Computed values

Compound  Space group  System  Theory  Remark  Result  measured
O₃Sn₅Zr  P31m  -  PET-OMat-S (machine-learned potential)  -  volume 23.5 Å³ per atom  -
O  C2/m  -  HSE06+D3(BJ)  -  calculated Eg 2.63 eV  -
C₂HfN₂Ti₃  Cmmm  -  MACE-MPA-0 (machine-learned potential)  -  bulk modulus K 282 GPa  -
copper metavanadate  P1̄  -1% [001] uniaxial strain  HSE06  without LO-TO splitting  ω_max(Γ) 1039 cm^-1  -
Al₄Mo  I4/m  -  HSE06  -  lowest q = 0 optical phonon frequency ν_opt (minus sign if imaginary) 206.0 cm^-1  -
AsGaIn₃P₃  Amm2  (001) in-plane biaxial strain of +3%  r²SCAN  without LO-TO splitting  ω_max(Γ) 324 cm^-1  -
TaVSn2  I4mm  at 2 GPa  HSE06  -  calculated Eg 0.00 eV  -
As₄B₂InSc  I4̄2m  -  r²SCAN  -  crystallographic density Dx 5.123 g/cm^3; average nearest-neighbor distance ⟨dNN⟩ 2.248 Å; length of lattice vector a 4.999 Å; lattice constant c 12.48 Å; mean bond length between the As site and its 2 nearest neighbours 2.118 Å  -
La₂O₃Y  C2/m  -  MS-PBEl  -  electronic DOS in a window of about ±0.4 eV centered on the Fermi energy 0.394 states/eV per atom  -
HfS₃Se₃Sn₂  P3m1  -  r²SCAN+D3(BJ)-ATM  -  conduction-band effective mass 0.45 m_e  -
M-YTaO4  C2/c  at 4.5 GPa  HSE06  -  volume 11.9 Å³ per atom  YTaO4 (P2/c) at ambient pressure: volume = 12.25 Å³/atom (diffraction)
AgAl₂AuLa₈  I4/mmm  -  HSE06  -  calculated Eg 0.00 eV  -
TiTaRu4Al2  P4/mmm  -  PBEsol  -  formation energy per atom -0.74 eV/atom  -
Mo₂P₃  P6̄m2  -  r²SCAN  -  length of lattice vector a 3.311 Å; lattice constant c 8.203 Å; crystallographic density Dx 6.073 g/cm^3; average nearest-neighbor distance ⟨dNN⟩ 2.323 Å  -
MgZrTeO6  P312  +3% biaxial strain in the (11-20) plane  PET-MAD-S 1.6+D3(BJ) (machine-learned potential)  -  elastic strain energy 11.60 meV atom⁻¹; direction-averaged in-plane stress σip (positive for tension) 4.553 GPa  -
Be₃Hg₂MgS₆  Cm  -  r²SCAN  -  volume 19.0 Å³ per atom  -
MnPt3O6  Cmmm  -  r²SCAN  not the ground state  length of lattice vector a 7.142 Å; b lattice parameter 10.02 Å; lattice constant c 3.187 Å; crystallographic density Dx 10.72 g/cm^3; average nearest-neighbor distance ⟨dNN⟩ 2.023 Å; average bond length from Pt to its 4 closest atoms 2.012 Å  -
BiMnRu₂  Fm3̄m  -  HSE06  -  electronic DOS in a window of about ±0.2 eV centered on the Fermi energy 0.311 states/eV per atom; spin polarization near the Fermi level 50.07 %; isotropic shear modulus μ (Hill approximation) 97.63 GPa; Young's modulus E in the Hill approximation 249.2 GPa; stiffness matrix element C11 305.3 GPa; stiffness matrix element C12 126.1 GPa  -
TaNbN  P-3m1  -  HSE06  doubtful: it includes the strain energy of another functional's geometry  formation energy per atom -0.91 eV/atom  -
W2AuPd3  Pmm2  +1.6% uniaxial strain along [001]  PBEsol  -  calculated Eg 0.00 eV  -
CrB-type CoY  Cmcm  -  r²SCAN  -  crystallographic density Dx 6.109 g/cm^3; average nearest-neighbor distance ⟨dNN⟩ 2.529 Å; length of lattice vector a 4.123 Å; b lattice parameter 10.09 Å; lattice constant c 3.864 Å; mean bond length between the Co site and its 9 nearest neighbours 2.787 Å  a = 4.106, b = 10.358, c = 3.906 Å (single-crystal and powder diffraction, on the paper's own axes)
CoFeNb₁₀  I4/mmm  -  PBEsol  -  volume 16.3 Å³ per atom  -
Ba₆Se₅Te₃Zr  Fmm2  -  MACE-MPA-0 (machine-learned potential)  -  lowest q = 0 optical phonon frequency ν_opt (minus sign if imaginary) 38.30 cm^-1  -
Cu2MnGeSe3Te  Cm  -  PBEsol  -  electronic DOS in a window of about ±0.2 eV centered on the Fermi energy 0.235 states/eV per atom; spin polarization near the Fermi level 8.58 %; highest spin moment of any atom 3.998 Bohr magnetons  -